Task: estimate the DFT-LDA result for Li3CrMo2O6 [C2/m] (remark: not the ground state).
Answer: net magnetic moment μ 0.15 Bohr magnetons per atom

Q: What does HISS give for Cr₂MgO₅ [Cmcm]?
A: The net magnetic moment μ is 0.50 Bohr magnetons per atom.

Q: What does r²SCAN give for BaCoNiAs2 [I-4m2] (on the lattice of BaCoNiP2)?
A: The net magnetic moment μ is 0.29 Bohr magnetons per atom.

Q: What does PBEsol+SOC give for Pd₃Fe₂Mn [P4/mmm] (constrained to the MnFe₂Co₃ lattice)?
A: The net magnetic moment μ is 1.70 Bohr magnetons per atom.

Q: What does r²SCAN give for WRuO₅ [I4mm]?
A: The net magnetic moment μ is 0.24 Bohr magnetons per atom.

Q: What does GGA-PBEsol give for D019 Fe3Sn [P63/mmc] (-1.2% biaxial strain in the (0001) plane)?
A: The net magnetic moment μ is 1.62 Bohr magnetons per atom.
In the lab, unstrained Fe3Sn (P63/mmc) shows a saturation moment per atom of 1.7 μB (single crystal, 2 K, SQUID magnetometry).

Q: What does rVV10 give for PtNO₂F₆ [Cmmm] (at 1 GPa)?
A: The net magnetic moment μ is 0.10 Bohr magnetons per atom.

Task: estimate the CAM-B3LYP result for SnMnTl₂S₄ [I4̄2m].
Answer: net magnetic moment μ 0.00 Bohr magnetons per atom

Task: estimate the r2SCAN+rVV10 result for V2Fe [Fmmm] (remark: doubtful).
Answer: net magnetic moment μ 0.28 Bohr magnetons per atom

Q: What does PBEsol+SOC give for vanadium trichloride [R3̄c]?
A: The net magnetic moment μ is 0.50 Bohr magnetons per atom.

Task: estimate the HSE result for WCoF₆ [R3̄].
Answer: net magnetic moment μ 0.12 Bohr magnetons per atom

Task: estimate the PBEsol+SOC result for Mn₂SrBa₂O₈ [R3̄m].
Answer: net magnetic moment μ 0.31 Bohr magnetons per atom